First-principles data

Within PBE, MgZn2S2Te (space group P3m1) (on the lattice of CdZn2S2Te) is found to have a hole mass (harmonic mean over directions) of 0.262 m_e. Experimentally, unstrained SiC (F-43m) has a volume of 10.35 Å³/atom (diffraction). zinc blende SiC (-2% [110] uniaxial strain) was studied in EDIP (force field), where its volume equals 10.3 Å³/atom. SbAl (space group Pmmn) was studied in PBE+rVV10L, where its density of states within about 0.2 eV of the Fermi level equals 0.442 states/eV per atom and its mean Fermi velocity equals 8.807 10⁵ m/s. When unstrained YB2 (P6/mmm) is measured, the volume is 11.98 Å³/atom (diffraction). Within WC, AlB2-type YB2 (space group P6/mmm) (biaxial ε∥ = -2.4%, (0001) plane) is found to have a volume of 11.5 Å³/atom. hexagonal close-packed Os (at 4.5 GPa) was studied in PBEsol, where its change in volume equals -1.011 %. Within PBEsol, AlB2N2P (space group P3m1) is found to have a lowest optical phonon at the zone centre (negative if imaginary) of 162.0 cm⁻¹. Within LDA, Re (space group Im-3m) (remark: doubtful: it includes the strain energy of another functional's geometry) is found to have an energy relative to the hcp structure of 339.0 meV/atom. gamma-TiAl (space group P4/mmm) (+3% biaxial strain in the (001) plane) was studied in r2SCAN, where its density of states within about 0.2 eV of the Fermi level equals 0.857 states/eV per atom, its mean Fermi velocity equals 3.896 10⁵ m/s, its Drude plasma energy (mean over directions) equals 4.892 eV, its Drude plasma energy (in the basal plane) equals 5.108 eV, its Drude plasma energy (along c) equals 4.427 eV and its resistivity times mean free path, ρλ (mean over directions) equals 8.964 10⁻¹⁶ Ω m². When unstrained CaTe (Fm-3m) is measured, the optical gap is 4.1 eV. Within GW (G0W0@PBE), rock-salt CaTe (space group Fm-3m) (-3% biaxial strain in the (111) plane, other dimensions held) is found to have a calculated band gap of 2.41 eV. Within PBEsol, hcp Hf (space group P63/mmc) is found to have a resistivity times mean free path, ρλ (along c) of 11.43 10⁻¹⁶ Ω m². Measurements on Pb (P63/mmc) find a volume of 29.31 Å³/atom (diffraction). hcp Pb was studied in r2SCAN, where its volume equals 30.8 Å³/atom. Within LDA, Sr4TeO3 (space group Pm-3m) is found to have a volume of 22.2 Å³/atom. Within PET-OMat-S+D3(BJ) (machine-learned potential), Cs2LiBiCl6 (space group Fm-3m) is found to have a formation energy of -1.90 eV/atom. Within PBEsol, α-CaF2 ((001) biaxial strain, ε∥ = +4.5%, ε⊥ = 0) is found to have a mean distance to the nearest neighbour of 2.420 Å, a shortest distance from Ca to its first shell of neighbours of 2.420 Å and a longest distance from Ca to its first shell of neighbours of 2.420 Å. LiHF2 (space group I4/mcm) was studied in PET-OMAD-S (machine-learned potential), where its volume equals 7.7 Å³/atom. WMoC (space group R3m) was studied in SevenNet-l3i5 (machine-learned potential) (remark: without LO-TO splitting), where its highest zone-center phonon frequency equals 509 cm-1. Within PBEsol, ordered In0.5Al0.5P (space group P3m1) is found to have an elastic constant C13 of 40.67 GPa, an elastic constant C33 of 153.0 GPa, an elastic constant C44 of 30.14 GPa, a Poisson's ratio (Hill average) of 0.289, a Vickers hardness (empirical estimate) of 5.589 GPa and a longitudinal speed of sound in a polycrystal of 5.803 km/s. Within PBEsol, InBPSb (space group R3m) (-1.5% biaxial strain in the (0001) plane) is found to have a transverse speed of sound in a polycrystal of 2.947 km/s and an elastic Debye temperature of 353.8 K. Within PBEsol, VTaCO (space group P-6m2) is found to have a lowest optical phonon at the zone centre (negative if imaginary) of 56.80 cm⁻¹. Within LDA, CuAu-ordered Ga0.5Al0.5N (biaxial ε∥ = +0.8%, (001) plane) is found to have a hole mass (harmonic mean over directions) of 0.540 m_e, an energy relative to the unstrained cell of 1.060 meV/atom and a mean in-plane stress, positive in tension of 2.144 GPa. Within PBEsol, NaInO2 (space group R-3m) (+1% [0001] uniaxial strain) is found to have an energy relative to the unstrained cell of 0.401 meV/atom and a uniaxial stress, positive in tension of 1.306 GPa. In the lab, ZnGa2Se4 (I-4) shows a band gap of 2.2 eV (defect chalcopyrite, 298 K, approximate). defect chalcopyrite ZnGa2Se4 was studied in HSE06@PBE, where its calculated smallest direct gap equals 2.419 eV. ordered In0.5Ga0.5N (space group P-4m2) was studied in PBEsol, where its shear modulus (Hill average) equals 73.08 GPa, its Young's modulus (Hill average) equals 190.0 GPa, its elastic constant C11 equals 279.5 GPa, its elastic constant C12 equals 61.99 GPa and its elastic constant C13 equals 130.2 GPa. Rb3TaO8 (space group I-42m) was studied in PBEsol, where its elastic constant C33 equals 42.65 GPa, its elastic constant C44 equals 10.31 GPa, its Poisson's ratio (Hill average) equals 0.303, its longitudinal speed of sound in a polycrystal equals 3.309 km/s, its transverse speed of sound in a polycrystal equals 1.761 km/s and its elastic Debye temperature equals 229.8 K.